Calculations on Ge3STe5 in P3m1, No. 156 with HSE (remark: doubtful: it includes the strain energy of another functional's geometry) yield a heat of formation of 0.16 eV atom⁻¹.
With AM05, we obtain for Ga2AlP3 in I-4m2, No. 119 a volume per atom of 20.6 Å³ per atom.
Calculations on CdHfO3 in R-3 with HSE06+BSE yield a refractive index n at 589 nm with electron-hole interaction of 2.218.
With DFT-LDA, we obtain for SnBi4S7 in P-3m1 a bulk modulus B of 50 GPa.
Calculations on Hf2Zr2CN3 in P4mm, No. 99 with GGA-PBEsol yield an electron-phonon resistivity at 300 K of 15.8 uOhm cm.
Calculations on cubic magnesium peroxide (-3% (001) biaxial strain) with HSE yield a D_calc of 3.453 g/cm^3, a mean nearest-neighbour distance of 1.644 angstrom, a shortest bond length from O to its first coordination sphere of 1.452 angstrom, a first-shell O bond distance (max.) of 1.452 angstrom and a strain perpendicular to the (001) plane of 1.946 %. Experiment gives unstrained MgO2 (Pa-3) a density of 3.3 g/cm³.
With MVS, we obtain for GeSbTe3 in P21/m (at 2 GPa) (remark: doubtful) an average DOS within approximately ±0.2 eV of the Fermi level of 0.469 states/eV per atom.
Calculations on LaTlSe2 in R-3m, No. 166 with GGA-PBEsol yield a volume per atom of 30.8 Å³ per atom.
With PBEsol+DMFT, we obtain for Nb5Pb in Cmmm a largest persistent d-electron local moment in the paramagnet of 0.146 μB, a largest instantaneous d-shell magnetic moment of 1.751 μB and a quasiparticle mass renormalisation of 1.112.
Calculations on ordered PbS0.2Te0.8 in R-3m, No. 166 with r²SCAN yield a cell parameter a of 4.541 angstrom, a cell length c of 55.54 angstrom, a D_calc of 7.928 g/cm^3 and a mean nearest-neighbour distance of 3.190 angstrom.
With r²SCAN, we obtain for Nb in Im-3m (+1% biaxial strain in the (001) plane) a bulk resistivity × MFP, basal plane of 4.041 10⁻¹⁶ Ω m², a ρ × λ parallel to the c axis of 3.919 10⁻¹⁶ Ω m², a strain energy of 2.753 meV/atom and an average in-plane normal stress (+ tensile, − compressive) of 2.126 GPa.
Calculations on InAlSb2 in P3m1 with HSE yield a calculated electronic band gap of 1.13 eV.
With GGA-PBEsol, we obtain for GaB2P2Sb in P3m1, No. 156 a frequency of the lowest Γ-point optical mode (negative values denote imaginary frequencies) of 84.23 cm-1.
With SevenNet-l3i5 (machine-learned potential), we obtain for AgRhS2 in R-3m, No. 166 (remark: without LO-TO splitting) a highest optical phonon frequency at Γ of 372 cm-1.
With CHGNet 0.3.0 (machine-learned potential), we obtain for Au2CrO2 in P-3m1, No. 164 (+1% (0001) biaxial strain) a frequency of the lowest Γ-point optical mode (negative values denote imaginary frequencies) of -33.77 cm-1.
Calculations on half-Heusler ZrPdGe with r²SCAN yield a volume per atom of 19.2 Å³ per atom.
With OFR2, we obtain for Ti2W3 in R-3m, No. 166 an average DOS within approximately ±0.2 eV of the Fermi level of 1.135 states/eV per atom.
Calculations on Mg2Cd2S3Se in Cm, No. 8 with GGA-PBEsol yield a volume per atom of 24.5 Å³ per atom.
Calculations on CsRbLa2O4 in P-6m2 (+3% biaxial strain in the (0001) plane, other dimensions held) with SevenNet-0 (machine-learned potential) yield a strain energy of 19.90 meV/atom and an average in-plane normal stress (+ tensile, − compressive) of 4.867 GPa.
Calculations on AlBNP in Pmc2_1, No. 26 with vdW-DF2 yield a calculated electronic band gap of 1.58 eV.
Calculations on LaIn2 in Fd-3m, No. 227 with GGA-PBEsol yield an average DOS within approximately ±0.2 eV of the Fermi level of 0.618 states/eV per atom, a Drude ħω_p (rms average over x, y and z) of 3.058 eV and a bulk resistivity × MFP, directional mean of 20.24 10⁻¹⁶ Ω m².
Calculations on chalcopyrite BeCN2 in I-42d, No. 122 with GGA-PBEsol yield a frequency of the lowest Γ-point optical mode (negative values denote imaginary frequencies) of 605.1 cm-1, a mean high-frequency relative permittivity of 4.819, a mean long-wavelength refractive index of 2.195 and a refractive index difference n_e − n_o of 0.025.
With HLE17, we obtain for barium tetrafluorostannate in Amm2, No. 38 a calculated electronic band gap of 4.71 eV.
With GGA-PBEsol, we obtain for InYO2 in R-3m, No. 166 a bulk modulus B of 111 GPa.
Calculations on FrOsF6 in R-3m, No. 166 (-2% (10-10) biaxial strain) with r2SCAN+D3(BJ)-ATM yield a volume per atom of 18.7 Å³ per atom.
With TPSS, we obtain for ordered TiS1.5Te0.5 in P3m1, No. 156 (remark: doubtful: it includes the strain energy of another functional's geometry) a heat of formation of -1.18 eV atom⁻¹.
With PET-OMat-S (machine-learned potential), we obtain for AgSc2In in P4/mmm (remark: without LO-TO splitting) a highest optical phonon frequency at Γ of 223 cm-1.
Calculations on NaMgBN2 in I-4m2 (-2.25% uniaxial strain along [001], other dimensions held) with ωB97X yield a calculated electronic band gap of 7.36 eV.
Calculations on Rb2Pd3Se4 in Fmmm, No. 69 (at the lattice parameters of Cs2Pd3Se4) with r²SCAN (remark: without LO-TO splitting) yield a highest optical phonon frequency at Γ of 241 cm-1.
Calculations on LiHfNO in P-6m2 with GGA-PBEsol yield a heat of formation of -2.22 eV atom⁻¹.
With mBEEF, we obtain for chalcopyrite BeSiN2 in I-42d (-1% biaxial strain in the (110) plane) a volume per atom of 8.1 Å³ per atom. As measured, unstrained BeSiN2 (Pna21) has a volume of 8.36 Å³/atom (diffraction).
With r2SCAN+D3(BJ), we obtain for ZnHgSSe in Cc, No. 9 an average electron effective mass of 0.08 m_0.